When orthorhombic ordered Ge0.5Si0.5O2 (C222_1) is calculated with DFT (r2SCAN), the calculated E_gap is 5.2 eV.
We ran hybrid DFT (HSE06) on cubic Cs3OBr (Pm-3m) and found that its calculated E_gap is 1.5 eV.
When tetragonal Ba3Hf2O7 (I4/mmm) is calculated with G0W0 with spin-orbit coupling, the calculated E_gap is 5.7 eV.
Experiment gives GeSe (Pnma) a band gap of 1.08 eV (powder, optical reflectance). When alpha-GeSe (Pnma) is calculated with HSE06+D3, the calculated E_gap is 1.4 eV.
When Fe(OH)2 (P-3m1) is calculated with HSE06+D3, the calculated E_gap is 3.0 eV.
When trigonal Al4V2O9 (P-3c1) is calculated with r2SCAN+U, the calculated E_gap is 1.1 eV.
When TiPt3Cu2 (Cmmm) is calculated with DFT (r2SCAN), the calculated E_gap is 0.0 eV.
When tetragonal CuCd2GaTe4 (I-42m) is calculated with hybrid DFT (HSE06), the calculated E_gap is 1.3 eV.
When trigonal AlGeSe3 (P-31m) is calculated with rev-vdW-DF2, the calculated E_gap is 1.1 eV.
We ran hybrid DFT (HSE06) on orthorhombic KHCO2 (Cmcm) and found that its calculated E_gap is 6.1 eV.
Experiment gives MgSiN2 (Pna21) a band gap of 5.6 eV (wurtzite-type superstructure, orthorhombic, powder, X-ray absorption and emission spectroscopy). When orthorhombic MgSiN2 is calculated with DD-r2SCANH, the calculated E_gap is 6.6 eV.
We ran hybrid DFT (HSE06) on triclinic SrAlSi5O2N7 (P1) and found that its calculated E_gap is 4.8 eV.
When hexagonal Li2Te (P6_3/mmc) is calculated with hybrid DFT (HSE06), the calculated E_gap is 2.8 eV.
We ran hybrid DFT (HSE06) on trigonal ordered GaSe0.5S0.5 (P-3m1) and found that its calculated E_gap is 2.1 eV.
We ran hybrid DFT (HSE06) on Pd2Se3 (R-3m) and found that its calculated E_gap is 0.0 eV.
When LiPbCl3 (Pnma) is calculated with hybrid DFT (HSE06), the calculated E_gap is 4.7 eV.